formula; space group; system; method; result; observed
monoclinic Cd3Te2Se; Cc, No. 9; -; hybrid DFT (HSE06); theoretical min. direct gap 1.47 eV; -
Ta3SiC2; P63/mmc; -; DFT (r2SCAN); ΔHf -0.57 eV per atom; -
β-gallium(III) oxide; -; Fe atom occupying a Ga lattice site (Fe_Ga); the study of a defect (r²SCAN, along one configuration coordinate); "FWHM of the defect emission band at room temperature 0.53 eV; HR factor of the defect 8.8"; -
cubic Ba2CaTeO6; Fm-3m, No. 225; -; r²SCAN+rVV10; "shear elastic modulus 75 GPa; modulus of elasticity in tension 187 GPa"; -
fluorite-type cobalt disilicide; -; -; DFT (r2SCAN); "net transport spin polarization along the majority-spin direction 0.00 %; ωp,min over all directions 6.54 eV; max. eigenvalue of the ωp tensor 6.54 eV; resistivity–mean free path product 9.3 10⁻¹⁶ Ω m²; best-axis ρλ product 9.3 10⁻¹⁶ Ω m²; highest ρλ among the transport axes 9.3 10⁻¹⁶ Ω m²"; -
monoclinic Hg8Cd3AuTe8S4; Cm, No. 8; -; r²SCAN+rVV10; bulk modulus B 47 GPa; -
Ti4WC5; R-3m; -; r²SCAN+rVV10; bulk modulus B 291 GPa; -
Ba2MgTeO6; Fm-3m; -; a hybrid's calculation of manganese's light (HSE06 ΔSCF on r²SCAN+U's structure, scaled to measurement); Mn²⁺ emission energy 2.245 eV; -
trigonal LiGdZn2Ge2(0001) slab; P-3m1, No. 164; -; DFT (r2SCAN); WF 3.35 eV; -
hexagonal TiVB4; P6/mmm, No. 191; -; DFT (r2SCAN); "elongation ratio of the Wulff shape 1; flatness of the equilibrium crystal shape 1.06; Wulff area ratio A_{hkl}/A_total for the dominant form 94 %; surface energy weighted by Wulff facet area fractions 2.695 J m⁻²; formation energy at a particle size of 5 nm -0.759 eV per atom; sphericity Ψ of the equilibrium particle shape 0.90"; -
triclinic La7ScNb24O72; P1, No. 1; spin-paired calculation; DFT (r2SCAN); volume per atom 13.9 Å³ per atom; -
triclinic Li6Nb2O7; P-1, No. 2; -; hybrid DFT (HSE06); theoretical band gap 1.32 eV; -
Ba2ZnGe2OS6; P-421m; -; r²SCAN+rVV10; "density 3.89 g cm⁻³; ΔE vs. competing phases -9 meV/atom; crystal binding energy relative to isolated atoms 4.44 eV per atom"; density = 3.85 g/cm³ (tetragonal, calculated from lattice parameters, X-ray)
alpha-NaVO3; C2/c; face: (1 0 1); DFT (r2SCAN); proportion of the equilibrium crystal habit covered by {101} faces 13 %; -
Mg2HfS4; Pnma; -; a hybrid's calculation of manganese's light (HSE06 ΔSCF on r²SCAN+U's structure, scaled to measurement); Mn²⁺ emission energy 1.391 eV; -
cubic Mg3Pt2Al; Fd-3m, No. 227; -; DFT (r2SCAN); "shear elastic modulus 56 GPa; modulus of elasticity in tension 143 GPa"; -